DFT results

compound  symmetry  case  measured  theory  result
Ag2AlBSe4  I-4  -  -  HSE06  lattice constant a 5.869 Å; lattice constant c 10.16 Å; density 5.404 g/cm³; mean distance to the nearest neighbour 2.263 Å
Nb3HfO8  Pmmm  under uniaxial strain of +2% in the [100] direction  -  r²SCAN  lattice constant a 3.081 Å; lattice constant b 6.822 Å; lattice constant c 6.889 Å; density 6.711 g/cm³; mean distance to the nearest neighbour 2.033 Å; shortest distance from Hf to its first shell of neighbours 2.062 Å
UPd5Al2  I4/mmm  -  -  PBEsol  lattice constant a 4.126 Å; lattice constant c 14.68 Å; density 10.95 g/cm³; mean distance to the nearest neighbour 2.655 Å
Cu4AlGa3O8  P1  -  -  r²SCAN  lattice constant a 5.321 Å; lattice constant b 5.396 Å; lattice constant c 6.474 Å; density 5.524 g/cm³; mean distance to the nearest neighbour 1.856 Å
Na2Al2As3  P21/c  -1.2% (010) biaxial strain  Na2Al2As3 (P21/c): a = 13.114, b = 6.71, c = 14.448 Å (diffraction structure determination, on the paper's own axes)  HSE06  lattice constant a 12.96 Å; lattice constant b 6.762 Å; lattice constant c 14.30 Å; density 3.441 g/cm³; mean distance to the nearest neighbour 2.594 Å; shortest distance from Al to its first shell of neighbours 2.448 Å
AlBNP  P3m1  -  -  r2SCAN+rVV10  lattice constant a 3.059 Å; lattice constant c 15.87 Å; density 3.206 g/cm³; mean distance to the nearest neighbour 1.816 Å
Co5Ni2Si2Ge2  P3m1  -  -  r²SCAN  lattice constant a 3.863 Å; lattice constant c 9.937 Å; density 7.934 g/cm³; mean distance to the nearest neighbour 2.319 Å
rhombohedral double perovskite La2MnNiO6  -  -  -  r²SCAN  lattice constant a 5.507 Å; lattice constant c 13.19 Å; density 7.011 g/cm³; mean distance to the nearest neighbour 2.021 Å
Nb3Pd2  I4/mmm  -  Nb0.6Pd0.4 (alloy, α-Mn type, I-43m): density = 10.2 g/cm³  r²SCAN  lattice constant a 2.792 Å; lattice constant c 21.19 Å; density 9.887 g/cm³; mean distance to the nearest neighbour 2.792 Å
PdGe2  Cmce  +1.5% uniaxial strain along [001]  -  r²SCAN  lattice constant a 11.56 Å; lattice constant b 5.975 Å; lattice constant c 6.071 Å; density 7.973 g/cm³; mean distance to the nearest neighbour 2.586 Å; shortest distance from Ge to its first shell of neighbours 2.554 Å
Ga4S4SeTe  C2/m  -  -  PBEsol  lattice constant a 10.19 Å; lattice constant b 4.230 Å; lattice constant c 10.21 Å; density 5.318 g/cm³; mean distance to the nearest neighbour 2.553 Å; β of the conventional cell 119.4 °
VSn3Se8  P-3m1  -2.25% (0001) biaxial strain  -  rev-vdW-DF2  lattice constant a 3.702 Å; lattice constant c 24.43 Å; density 5.949 g/cm³; mean distance to the nearest neighbour 2.667 Å; shortest distance from Sn to its first shell of neighbours 2.702 Å; longest distance from Sn to its first shell of neighbours 2.704 Å
Cu2CdGeSe2Te2  P1  67% unlike-species pairs, P1 ordering  -  r²SCAN  lattice constant a 5.914 Å; lattice constant b 5.906 Å; lattice constant c 7.260 Å; density 5.819 g/cm³; mean distance to the nearest neighbour 2.485 Å
MgAg3  Pmmn  -  -  r²SCAN  lattice constant a 4.770 Å; lattice constant b 5.808 Å; lattice constant c 5.033 Å; density 8.286 g/cm³; mean distance to the nearest neighbour 2.894 Å
PdTeSe  Pmn21  -  -  r²SCAN  lattice constant a 4.004 Å; lattice constant b 5.222 Å; lattice constant c 6.711 Å; density 7.407 g/cm³; mean distance to the nearest neighbour 2.625 Å
Al5NP2As2  R3m  -  -  r²SCAN  lattice constant a 3.785 Å; lattice constant c 46.50 Å; density 3.114 g/cm³; mean distance to the nearest neighbour 2.247 Å